InGeTe3 (space group R-3)
functional: r2SCAN
bulk modulus: 18 GPa

Nd2Rh4In3 (space group C2/m)
functional: r2SCAN
volume: 20.3 Å³/atom

Zn2NBr (space group Pnma)
functional: HSE06
calculated band gap: 3.45 eV
experimental value: Zn2NBr (Pna21): band gap 3.28 eV

InNbO3 (space group R-3)
functional: HSE06
calculated band gap: 1.53 eV

AlSiTe (space group R-3m), start: r²SCAN
functional: G0W0 from r2SCAN
least direct gap by G0W0 from r2SCAN: 2.53 eV
excess of the least direct gap over the band gap by G0W0 from r2SCAN: 0.31 eV

Pt3In2Sb (space group Cmcm)
functional: r2SCAN+rVV10
bulk modulus: 145 GPa

InSiS3 (space group P-31m)
functional: r2SCAN
bulk modulus: 26 GPa

LaYTe3 (space group Pnma)
functional: HSE06
calculated least direct gap: 0.65 eV
density: 6.32 g/cm³
energy above competing phases: 6 meV/atom

strontium indate (space group Pnma), (001) face
functional: G0W0 from r2SCAN, with the vacuum from r2SCAN
electron affinity by G0W0 at the most stable face: 3.27 eV
ionisation energy by G0W0 at the most stable face: 7.13 eV

Sr2Ag6In (space group P-3m1)
functional: r2SCAN
density: 7.46 g/cm³
energy above competing phases: 37 meV/atom
cohesive energy: 2.81 eV/atom
states at Fermi level: 0.42 per eV per atom

Bi3RuO7 (space group C2221), (001) surface
functional: HSE06, as a correction to r2SCAN+rVV10
remark: from the mean of two faces 1.0 eV apart; about 0.7 eV more on a face of like energy
ionisation energy by HSE06: 5.26 eV
electron affinity by HSE06 at the most stable face: 4.26 eV

NiAs-type platinum monobismuthide, (10-10) face
functional: r2SCAN
work function: 4.16 eV

CaCu6O8 (space group Fm-3m), point defect H_i
functional: r2SCAN
binding energy of one added H atom: 0.96 eV
volume that one added H atom takes up: 7.5 Å³
change of the cell's net moment with one H atom added: 0.83 μB

Bi2WO4(TeO3)2 (space group C2/c)
functional: r2SCAN+rVV10
density: 7.93 g/cm³
energy above competing phases: -10 meV/atom
cohesive energy: 4.73 eV/atom

Ca2Zn5Si (space group Amm2)
functional: r2SCAN
density: 4.63 g/cm³
energy above competing phases: 46 meV/atom
cohesive energy: 2.35 eV/atom
states at Fermi level: 0.44 per eV per atom

Hf2Zr2Co2In5 (space group Pbam)
functional: r2SCAN
volume: 19.8 Å³/atom

Ti2Ge3Si (space group C222_1)
functional: r2SCAN
remark: −1.47 eV on another face
adsorption energy of O by r2SCAN: -1.873 eV

Sr2CdAs2 (space group Cmc2_1), neutral point defect Vac_Cd, Cd-rich regime
functional: r2SCAN+rVV10
defect formation energy: 2.35 eV

ZnBeS2 (space group R3m), (01-18) surface
functional: r2SCAN
surface energy: 0.55 J/m2

germanium(IV) sulfide (space group I-42d)
functional: r2SCAN
density: 3.12 g/cm³
energy above competing phases: 7 meV/atom
cohesive energy: 3.64 eV/atom
experimental value: GeS2 (orthorhombic, Fdd2): density 2.94 g/cm³ (287 K); GeS2 (phase not stated): cohesive energy 3.63 eV per atom (heats of formation)

BaSr3Ti4O12 (space group I4mm), interstitial Al
functional: the study of a defect (r2SCAN, against HSE06's band edges)
defect's formation energy in mid-gap, under the growth that favours it: -0.95 eV
interstitial's formation energy in mid-gap, from its element: -1.58 eV

Sr12Ga14O33 (space group I-4), (100) surface
functional: r2SCAN
remark: perhaps lowered by a distortion
surface energy: 1.16 J/m2

Ba2PbTeO6 (space group C2/m)
functional: HSE06
energy of formation: -1.92 eV/atom

Pb8Ge7VF48 (space group P-1)
functional: PBE0
remark: the magnetic order is undecided
largest atomic moment: 0.77 μB
magnetisation: 0.01 T

Cs2NiO2 (space group I4/mmm), gap: HSE06, wavelength: 589, thickness: 500
functional: an independent-particle absorption spectrum (r2SCAN+U, shifted to HSE06's gap)
calculated height of the onset of absorption above the band gap: 0.03 eV
refractive index at 589 nm: 1.80
birefringence at 589 nm: 0.269

Y3Pd3InAl2 (space group Amm2)
functional: r2SCAN+rVV10
bulk modulus: 102 GPa

ErInO3 (space group P63cm)
functional: r2SCAN+rVV10
density-of-states mass of the electrons: 0.37 mₑ
density-of-states mass of the holes: 7.33 mₑ
electrons' least distance to the next band, among the states near their edge: 0.96 eV
electron mass in the lightest direction: 0.38 mₑ
electron mass in the heaviest direction: 0.40 mₑ
distance from the electrons' edge to the other spin's: 0.00 eV

FeMo7S16 (space group P-6m2)
functional: vdW-DF3-opt2
remark: the magnetic order is undecided
largest atomic moment: 1.78 μB
magnetisation: 0.06 T
size of the spin polarisation at Fermi level: 100 %
lead of parallel spins over the best other order: -1 meV per magnetic atom

TaTe5 (space group Cmcm)
functional: r2SCAN+D4
bulk modulus: 21 GPa

ZrTi2Co (space group P4/mmm)
functional: r2SCAN
bulk modulus: 119 GPa

La3Pd4In7 (space group C2/m), (112) face
functional: r2SCAN+rVV10
surface energy: 1.06 J/m2

Sc16O15 (space group R-3m), (10-14) surface
functional: r2SCAN
remark: on the ScO side of (10−14), next to Sc
barrier to splitting adsorbed NH3 in r2SCAN: 0.61 eV
energy of NH3's fragments side by side in r2SCAN: -2.70 eV
transition-state energy for splitting NH3 in r2SCAN: -0.541 eV